vanadium in Fddd, #70 was studied in PBEsol+DMFT, where its highest long-lived on-site d-electron moment in the paramagnetic (PM) phase equals 0.248 Bohr magnetons, its largest instantaneous d-shell magnetic moment equals 1.900 Bohr magnetons and its mass enhancement factor equals 1.302.
Within r2SCAN meta-GGA, intermetallic Au4CuSn3 in Pmm2, #25 is found to have a heat of formation of -0.03 eV/atom.
Ga7P3As3Sb in R3m, #160 (+1.2% uniaxial strain parallel to [0001]) was studied in r2SCANh, where its V/N equals 22.5 Å³/atom.
intermetallic MnFePt2 in I-4m2, #119 was studied in PBEsol+SOC, where its average DOS within approximately ±0.2 eV of the Fermi level equals 0.723 states/eV per atom, its maximum local spin moment equals 3.491 Bohr magnetons and its max. abs. orbital moment on a single atom equals 0.077 Bohr magnetons.
Within r2SCAN meta-GGA, SrPtGe3 (strontium platinum germanide) in I4mm, #107 (uniaxial strain ∥ [001]: +3.6%, transverse dimensions constant) is found to have an average DOS within approximately ±0.2 eV of the Fermi level of 0.324 states/eV per atom, an E_strained − E_unstrained of 10.66 meV/atom and a uniaxial stress (+ tensile, − compressive) of 4.513 GPa.
B2Cl3I3 in P-6, #174 (at p = 0.5 GPa) was studied in rVV10, where its lowest optical-branch frequency at the BZ center (negative for an imaginary mode) equals 38.10 1/cm.
Within HSEsol+SOC, PbZn4Te2Se3 in Cm (on the lattice of PbCd4Te2Se3) is found to have a calculated minimum vertical band gap of 1.794 eV.
In experiments on CdIn2O4 (Fd-3m), a = 9.165 Å (spinel) and the density is 6.92 g/cm³ (spinel, powder). Within r2SCAN meta-GGA, spinel cadmium indate in Fd-3m, #227 is found to have a cell parameter a of 9.201 Å, a mass per unit volume of 6.925 g/cm³ and a mean nearest-neighbour (NN) spacing of 2.188 Å.
Within r2SCAN-L, CdInAsS in R3m, #160 is found to have an electron effective mass of 0.04 m0.
Li2ScGaSe4 (lithium scandium gallium selenide) in I-4, #82 was studied in r2SCAN+D3(BJ)-ATM, where its electron effective mass equals 0.73 m0.
Within r2SCAN meta-GGA, K2InH5 (potassium indium hydride) in P4/mmm, #123 is found to have an ε(0) of 10.1.
Mg2Zn3S2Te3 in R3m, #160 was studied in r2SCAN meta-GGA, where its lowest optical-branch frequency at the BZ center (negative for an imaginary mode) equals 27.28 1/cm.
Cs2NbF4 (cesium niobium fluoride) in I4/mmm, #139 was studied in DFT (PBEsol), where its single-crystal elastic constant C33 equals 60.59 GPa, its single-crystal elastic constant C44 equals 1.74 GPa, its Γ-point frequency of the computational cell's topmost phonon branch equals 458.6 1/cm and its Poisson's ratio (Voigt–Reuss–Hill average) equals 0.401.
Within PET-OMat-S (machine-learned potential), BaMg2S3 in P-3m1 is found to have a bulk modulus B0 of 58 GPa.
Within PET-OMAD-S (machine-learned potential), SrCaRh4Sn4 in Cmmm (+1.5% uniaxial strain along [001]) (remark: without LO-TO splitting) is found to have a highest-frequency Γ mode without LO–TO splitting of 230 1/cm.
Experimentally, TiSi2 (Cmcm) has a = 3.55, b = 13.49, c = 3.55 Å (film, X-ray diffraction, on the paper's own axes). Experimentally, unstrained TiSi2 (C49, Cmcm) has a density of 3.85 g/cm³ (X-ray). Within r2SCAN meta-GGA, C49 titanium disilicide ((100)-plane biaxial strain: +2%) is found to have a cell parameter a of 3.489 Å, a lattice parameter b of 13.78 Å, a unit-cell edge length c of 3.636 Å, a mass per unit volume of 3.952 g/cm³, a mean nearest-neighbour (NN) spacing of 2.506 Å and a min. Ti–1NN distance of 2.604 Å.
Within r2SCAN meta-GGA, intermetallic LuNi4Sn in F-43m, #216 is found to have an average DOS within approximately ±0.2 eV of the Fermi level of 0.804 states/eV per atom, a Drude plasma energy ħω_p averaged over directions of 2.937 eV and an orientation-averaged ρλ product of 17.51 10⁻¹⁶ Ω m².
Within BLYP, Li2B (lithium boride) in R-3m, #166 is found to have a V/N of 14.8 Å³/atom.
Within DFT (PBEsol), Mg2CdSe3 (magnesium cadmium selenide) in Cmc21, #36 is found to have a Γ-point frequency of the computational cell's topmost phonon branch of 282.6 1/cm.
H4SnNCl3 in R3, #146 was studied in sX-LDA, where its calculated band-gap energy equals 1.93 eV.
In2Ga2AlP5 (indium gallium aluminum phosphide) in I-4m2, #119 was studied in r2SCAN meta-GGA, where its V/N equals 22.4 Å³/atom.
intermetallic HfBe2 in P6/mmm, #191 was studied in r2SCAN meta-GGA (remark: without LO-TO splitting), where its highest-frequency Γ mode without LO–TO splitting equals 631 1/cm.
ZnSb2Se in R3m, #160 was studied in HSE06+D3(BJ), where its V/N equals 27.1 Å³/atom.
Cs3Ag3P2 (cesium silver phosphide) in R-3m, #166 was studied in BLYP (remark: doubtful: it relaxed to a cell whose proportions differ from the given one's by over 8%), where its hole eff. mass (directional harmonic avg.) equals 0.911 m0.